Formula & Symmetry & Case & Method & Theoretical band gap E_g [eV] & expt. \\
\hline
InGaN2 & R3m & +2% biaxial strain in the (0001) plane, other dimensions held & r2SCAN0 & 2.02 & In0.5Ga0.5N (alloy, wurtzite, P63mc): band gap = 1.75 eV (film, 295 K, optical absorption) \\
rock-salt MgS & Fm-3m & - & DD-RSH-CAM & 4.19 & - \\
ordered In0.5Al0.5P & No. 156 & +1.5% equibiaxial strain in (0001) & HSE06 hybrid DFT & 2.26 & In0.5Al0.5P (zincblende random alloy, F-43m): smallest direct gap = 2.6 eV (film, low-temperature optical absorption) \\
rutile GeO2 & P42/mnm & - & TPSSh & 3.03 & band gap = 4.6 eV (rutile, single crystal, spectroscopic ellipsometry) \\
Be5STe4 & R3m & +2% biaxial strain in the (10-10) plane & HSE06 hybrid DFT & 2.25 & - \\
SrZrN2 & No. 166 & - & HLE17 & 0.78 & - \\
NaPt3B & No. 191 & - & HSE06 hybrid DFT & 0.00 & - \\
PtSnS2Se2 & No. 6 & P = 6 GPa & r2SCAN+D3(BJ) & 0.15 & - \\
CsKP2O4 & No. 5 & - & HSE06 hybrid DFT & 4.00 & - \\
ordered Mo0.5W0.5Pt4 & No. 83 & - & HSE06 hybrid DFT & 0.00 & - \\
MgZn2SeTe2 & Imm2 & - & TASK & 3.18 & - \\
PdAuIn2 & No. 123 & P = 10 GPa & WC & 0.00 & - \\